Calculated properties

| compound | space group | system | method | remark | result | experiment |
|---|---|---|---|---|---|---|
| Mn2FeTe3 | R-3c | at p = 2 GPa | DFT (PBEsol) | - | V/N 17.9 Å3/atom | - |
| Zn3Bi2S2Cl8 | C2/m | -1% (001) biaxial strain | PBE+D3(BJ) | - | lattice parameter a 12.27 Å; b-axis length 7.142 Å; c-axis length 9.011 Å; density 4.553 g/cm3; average nearest-neighbour interatomic distance 2.545 Å; min. Bi–1NN distance 2.666 Å | - |
| In4PN3 | P-43m | - | MACE-MPA-0 (machine-learned potential) | - | empirical-model Hv 5.633 GPa; polycrystalline longitudinal sound velocity 5.067 km s⁻¹; isotropic aggregate VS 2.466 km s⁻¹; θD from elastic constants 314.7 K | - |
| YCu4Al8 | I4/mmm | +3% (001) biaxial strain | DFT (PBEsol) | - | D(E) averaged from about 0.4 eV below to about 0.4 eV above EF 0.295 states/eV per atom; E_strained − E_unstrained 18.05 meV per atom; mean biaxial stress (tension positive) 6.270 GPa | - |
| PtAl2 | P4/mmm | - | DFT (PBEsol) | - | elastic stiffness constant C33 171.7 GPa; elastic stiffness constant C44 57.21 GPa | - |
| MoSe2 | - | 2D sheet | Stillinger-Weber (force field) | without LO-TO splitting | highest-frequency Γ mode without LO–TO splitting 403 cm^-1 | - |
| Li4Ag2ZnGe | R3m | - | PBE+D3(BJ) | - | D(E) averaged from about 0.2 eV below to about 0.2 eV above EF 0.256 states/eV per atom | - |
| NiAs-type NbS | P63/mmc | - | DFT-LDA | without LO-TO splitting | highest-frequency Γ mode without LO–TO splitting 408 cm^-1 | - |
| Co2AlGa | Fm-3m | - | PET-OMat-S (machine-learned potential) | - | V/N 11.8 Å3/atom | - |
| Hf3ZrMo8 | R3m | - | PET-OMAD-S (machine-learned potential) | - | lowest zone-center optical phonon frequency (negative if imaginary) 77.99 cm^-1 | - |
| KCr3O8 | C2/m | -2% uniaxial strain along [001] | DFT (PBEsol) | - | V/N 14.6 Å3/atom | unstrained KCr3O8 (C2/m): volume = 14.89 Å³/atom (diffraction) |
| InBPSb | R3m | - | DFT (PBEsol) | - | direction-averaged hole mass mh (harmonic mean) 0.152 m_0; arithmetic mean of the Voigt and Reuss shear moduli 46.25 GPa; Hill-averaged Young's modulus 115.6 GPa; elastic stiffness constant C11 141.9 GPa; elastic stiffness constant C12 41.02 GPa | - |